Calculations on CsSnIBr2 perovskite (P4/mmm, no. 123) with DFT-PBEsol yield a V/N of 41 Å³ per atom. Calculations on RbH8InN4 (P4/n) with DFT-PBEsol yield an average electron effective mass of 0.41 m₀. Calculations on IrSi (P213) with DFT-PBE yield a density of 13.51 g/cm³, a mean distance to the closest neighbouring atom of 2.481 Å, a lattice constant a of 4.767 Å and an average Ir-site bond length (13 nearest neighbors) of 2.746 Å. In experiments on IrSi (Pnma), the density is 13.065 g/cm³ (X-ray). Calculations on HfZrO4 (P21) with optB88-vdW yield a calculated minimum vertical band gap of 3.761 eV. With DFT (r2SCAN), we obtain for B3Al2Sb5 (C2) an average electron effective mass of 0.30 m₀. Calculations on YScInN3 (P3m1, no. 156) with DFT-PBEsol yield a calculated minimum vertical band gap of 1.997 eV. With DFT-PBEsol, we obtain for a two-dimensional structure of Sc4COCl4 (biaxial strain ε_∥ = +3%) a calculated electronic band gap of 0.0 eV. Calculations on NaMgF3 (Pm-3m, no. 221) with SevenNet-l3i5 (machine-learned potential) yield a formation energy per atom of -3.2 eV per atom. Experiment gives NaMgF3 (Pnma) a formation enthalpy of -1702 kJ/mol, or -3.527 eV/atom (powder, 298 K, precipitation calorimetry). Calculations on NbPF (Cmmm, no. 65) (-2.4% uniaxial deformation along [010]) with DFT-PBEsol yield a density of states within about 0.2 eV of the Fermi energy of 0.476 states/eV per atom and an axial stress under uniaxial loading (tensile positive) of -8.730 GPa. With rev-vdW-DF2, we obtain for AlBN2 (Cmm2, no. 35) a V/N of 12 Å³ per atom. Calculations on MoGeSi (P4/mmm, no. 123) with DFT-PBEsol yield a density of states within about 0.2 eV of the Fermi energy of 0.147 states/eV per atom. With PET-MAD-S 1.6 (machine-learned potential), we obtain for In2GaAs3 (I-4m2) an elastic stiffness coefficient c44 of 40.31 GPa, a ν_H of 0.277, a Vickers hardness predicted by an empirical model of 4.538 GPa, a polycrystalline longitudinal elastic wave velocity v_l of 4.220 km s⁻¹, a transverse sound velocity v_t of the polycrystalline aggregate of 2.343 km s⁻¹ and a Debye temperature from elastic constants of 260.6 K.